Computed values

At the PBEsol+D3(BJ) level, β-gallium mononitride shows a calculated Eg of 1.81 eV. Experimentally, GaN (F-43m) has a band gap of 3.3 eV (zincblende, 0 K).
At the hybrid DFT (HSE06) level, triclinic AgZn3InS5 (P1) (4 GPa) shows a calculated Eg of 2.61 eV.
According to GW (G0W0 from HSE06), chalcopyrite copper thiogallate (+0.75% isotropic strain within the (001) plane) has a calculated Eg of 2.10 eV. When unstrained CuGaS2 (chalcopyrite, I-42d) is measured, the band gap is 2.5 eV (298 K).
At the hybrid DFT (HSE06) level, hexagonal RbZnBi (P-6m2) shows a calculated Eg of 0.00 eV.
At the hybrid DFT (HSE06) level, tetragonal hafnium germanate (I4_1/amd) shows a calculated Eg of 6.26 eV.
At the LDA (VWN) level, tetragonal Cs2SrF4 (I4/mmm) shows a calculated Eg of 5.41 eV.
At the hybrid DFT (HSE06) level, rhombohedral NiRhAl2 (R3m) shows a calculated Eg of 0.00 eV.
At the rev-vdW-DF2 level, tetragonal Ag2ZnPbTe4 (I-4) shows a calculated Eg of 0.00 eV.
At the DD-PBE0 level, tetragonal Zn4OTeS2 (P-42m) shows a calculated Eg of 0.94 eV.
According to HSE03, tetragonal Ga4NP2Sb (P-4m2) has a calculated Eg of 0.23 eV.
At the LDA (VWN) level, trigonal SnBi4S7 (P-3m1) (uniaxial strain ε = -1.2% along [11-20]) shows a calculated Eg of 0.51 eV.
According to HSE12s, orthorhombic Cu2Au (Immm) has a calculated Eg of 0.00 eV.
At the HISS level, orthorhombic caesium lead bromide (Pnma) (uniaxial strain ε = +1.6% along [001]) shows a calculated Eg of 4.03 eV.
According to DD-RSH-CAM, triclinic Li2AlInSeS3 (P1) has a calculated Eg of 4.48 eV.
According to rVV10, trigonal Hf2Ti2SSe7 (P3m1) has a calculated Eg of 0.00 eV.
At the hybrid DFT (HSE06) level, tetragonal HfAuCu (P4/nmm) (fixed HfPdCu cell) shows a calculated Eg of 0.00 eV.
At the DSH level, tetragonal CaSnN2 (I-42d) shows a calculated Eg of 2.71 eV. When CaSnN2 (R-3m) is measured, the band gap is 2.3 eV (UV-vis diffuse reflectance).
At the v2-sregTM level, orthorhombic Ca3CdO4 (Pmmm) (-1% isotropic strain within the (001) plane) shows a calculated Eg of 2.47 eV.
At the SCAN+rVV10 level, sphalerite (zinc monosulfide) (-3% [001] uniaxial strain, lateral dimensions fixed) shows a calculated Eg of 2.77 eV. Experiment gives unstrained ZnS (zincblende, F-43m) a band gap of 3.66 eV (300 K).
According to hybrid DFT (HSE06), hexagonal LaPdTe (P-6m2) has a calculated Eg of 0.00 eV.
At the DFT (r2SCAN) level, tetragonal lanthanum oxyselenide (I4/mmm) (-1% isotropic strain within the (001) plane) shows a calculated Eg of 2.99 eV.
According to HSEsol, WAg2Cu (I4/mmm) (on the lattice of WRh2Cu) has a calculated Eg of 0.00 eV.
According to hybrid DFT (HSE06), tetragonal Ni2AuCd (P4/mmm) has a calculated Eg of 0.00 eV.
According to HSEsol, tetragonal SrCuIn3 (I4mm) (fixed LaCuIn3 cell) has a calculated Eg of 0.00 eV.
At the hybrid DFT (HSE06) level, tetragonal Ba2Ca2As2O (I4/mmm) shows a calculated Eg of 1.12 eV.
At the DFT (PBEsol) level, tetragonal Pb3CGe2 (I-4m2) shows a calculated Eg of 0.00 eV.
At the r²SCAN50 level, ScBiSe3 (P21/m) shows a calculated Eg of 3.58 eV.
According to DFT (r2SCAN), rhombohedral Ca4As2HI (R-3m) has a calculated Eg of 1.88 eV.
At the rVV10 level, rhombohedral SnBi2Se2Te2 (R3m) (+1.6% isotropic strain within the (0001) plane) shows a calculated Eg of 0.00 eV.
At the HISS level, RhCu2In (Cmmm) shows a calculated Eg of 0.00 eV.
According to hybrid DFT (HSE06), monoclinic Zr4PdPtSi4 (C2/m) has a calculated Eg of 0.00 eV.
According to hybrid DFT (HSE06), MgP4 (P21/c) has a calculated Eg of 1.21 eV.